Calculated properties

Q: What does LDA give for the (001) facet of tungsten molybdenum silicide (WMo2Si6) (space group No. 71) (t_film = 19.2 Å) (remark: doubtful: it includes the strain energy of another functional's geometry)?
A: The E_surf is 3.10 J/m².

Task: estimate the MS2 result for Rb3AgAu2C6N6 (space group No. 2) (remark: doubtful: it includes the strain energy of another functional's geometry).
Answer: E_f -0.02 eV atom⁻¹

Task: estimate the MEAM (force field) result for the (111) Cu3Au-type PdCu3 surface (t_film = 4.3 Å).
Answer: E_surf 1.28 J/m²

Task: estimate the PBE+D4 result for a neutral Zn vacancy (site 3 of 3) in MgZn3O4 (space group P3m1) (32-atom cell, from the pure elements) (remark: doubtful: it includes the strain energy of another functional's geometry).
Answer: formation enthalpy 5.68 eV

Task: estimate the PBEsol result for Sr-site Ba (Ba_Sr) in intermetallic SrAl4 (space group No. 139) (1 of 5 replaced).
Answer: a-axis lattice constant 4.438 angstrom, lattice constant c 11.21 angstrom, mean distance between the dopant and its 16 nearest neighbours 3.495 angstrom and relative change in volume per atom 1.097 %

Task: estimate the LDA result for the (100) surface of BaAgNiP2 (space group I-4m2) (6.2 Å film).
Answer: DOS within ~0.2 eV of EF 0.597 states/eV per atom

Task: estimate the PBEsol+D3 result for BiSb3Te6 (space group No. 8).
Answer: computed band gap 0.00 eV
Experiment gives BiSb3Te6 (alloy, R-3m) a band gap of 0.17 eV (FTIR absorption edge).

Q: What does MS2 give for a two-dimensional (2D) nanosheet of tin bismuth niobium oxide (Sn2BiNbO6) (space group No. 146) (2L) (remark: doubtful)?
A: The E_vac − E_VBM is 5.10 eV.

Task: estimate the PBE result for a neutral S vacancy defect (Vac_S) (site 2 of 3) in ordered W0.5Mo0.5S1.5Se0.5 (space group No. 156) (24-atom simulation cell, with respect to the elemental phases) (remark: doubtful: it includes the strain energy of another functional's geometry).
Answer: formation enthalpy 2.71 eV

Q: What does RPBE give for the (110) surface of MoSi2-type Ti2Zn (space group I4/mmm) (10.6 Å film)?
A: The WF is 3.31 eV.

Task: estimate the HSE06@PBE result for a two-dimensional (2D) nanosheet of Sn2GeSe6 (space group No. 12) (layer count 1).
Answer: electron affinity 5.29 eV

Q: What does WC give for the (110) ordered Sc0.5Al0.5N surface (space group No. 123) (t_film = 8.5 Å) (remark: doubtful: it includes the strain energy of another functional's geometry)?
A: The E_surf is 1.09 J/m².

Q: What does LDA give for the (11-20) surface of CdHgSTe (space group P3m1) (8.7 Å film)?
A: The mean nearest-neighbour distance is 2.526 angstrom, the film thickness measured between the outermost atomic centers is 7.397 angstrom and the separation of the closest pair of atoms is 2.423 angstrom.

Q: What does rVV10 give for a sheet of Ge2Al2Se5 (space group P-3m1) (2 layers)?
A: The DOS within ~0.2 eV of EF is 0.028 states/eV per atom.

Q: What does r²SCAN give for a neutral Sn vacancy defect (Vac_Sn) (next to 2 S and 4 Se) in a sheet of SnSSe (27-atom simulation cell, with respect to the elemental phases) (remark: doubtful: it includes the strain energy of another functional's geometry)?
A: The formation enthalpy is 4.05 eV.

Q: What does PBEsol give for a two-dimensional (2D) nanosheet of GeCrTe3?
A: The E_vac − E_VBM is 4.89 eV.

Task: estimate the PBE result for indium aluminum oxide (InAlO3) (space group No. 12).
Answer: effective mass of electrons 0.29 m_0

Task: estimate the LAK result for Zr4Al2CN (space group No. 164).
Answer: DOS within ~0.4 eV of EF 0.343 states/eV per atom

Task: estimate the LDA result for Si-site As (As_Si) (site 6 of 7) in ordered Ge0.5625Si0.4375 (space group No. 156) (1 of 21 replaced).
Answer: computed HOMO-LUMO gap 0.000 eV

Q: What does r²SCAN give for neutral Ti on the Sb site (Ti_Sb) in Ti4InC2Sb (space group No. 187) (32-atom simulation cell, with respect to the elemental phases) (remark: doubtful: it includes the strain energy of another functional's geometry)?
A: The formation enthalpy is 0.72 eV.

Task: estimate the PW91 result for N-site C (C_N) (site 4 of 8) in GeSi2N4 (space group No. 6) (12.5% C-doped).
Answer: computed width of the largest electronic gap close to EF 2.136 eV and computed HOMO-LUMO gap 0.149 eV

Q: What does PBEsol give for a (11-20) film of CaAl2Si2 (about 8 Å thick, with Li for the outermost Ca)?
A: The WF is 4.85 eV.

Q: What does PBEsol give for calcium manganese oxide (Ca3MnO4) (space group No. 12)?
A: The maximum local spin moment is 4.171 Bohr magnetons.

Task: estimate the PBEsol+D3 result for the (11-20) hexagonal La2O2S surface (t_film = 6.0 Å) (remark: doubtful: it includes the strain energy of another functional's geometry).
Answer: E_surf 1.30 J/m²

Q: What does PBE give for a neutral Bi vacancy defect (Vac_Bi) in intermetallic K2AgBi (space group No. 63) (cell size N_atoms = 32) (remark: doubtful: the moment doesn't fit the electron count, so bands are partly filled on this k-mesh)?
A: The total magnetic moment per cell is 0.732 Bohr magnetons and the maximum local spin moment is 0.015 Bohr magnetons.

Q: What does PBE give for the (11-20) CuPt-ordered In0.5Al0.5P surface (space group No. 160) (t_film = 8.1 Å)?
A: The mean nearest-neighbour distance is 2.405 angstrom, the film thickness measured between the outermost atomic centers is 6.827 angstrom and the separation of the closest pair of atoms is 2.346 angstrom.

Q: What does r²SCAN give for the (100) facet of yttrium silver telluride (YAgTe2) (space group No. 113) (t_film = 6.9 Å) (remark: doubtful: it includes the strain energy of another functional's geometry)?
A: The E_surf is 0.38 J/m².

Q: What does PBEsol give for the (111) L12 ZrIr3 surface (t_film = 11.5 Å)?
A: The computed band gap is 0.00 eV.

Task: estimate the LDA result for a two-dimensional (2D) nanosheet of tin copper oxide (SnCuO2) (space group No. 99) (2L).
Answer: total density of states (TDOS) at EF 0.288 states/eV per atom

Q: What does LDA give for a sheet of TiSn2Se6 (space group C2/m) (2 layers)?
A: The WF is 5.92 eV.

Task: estimate the LDA result for the (100) surface of LaFe2Si2 (space group I4/mmm) (8.1 Å film) (remark: doubtful: it includes the strain energy of another functional's geometry).
Answer: E_surf 2.30 J/m²

Task: estimate the PBE+D3(BJ) result for lithium sulfide (LiS) (space group No. 194).
Answer: hole eff. mass (directional harmonic avg.) 0.784 m_0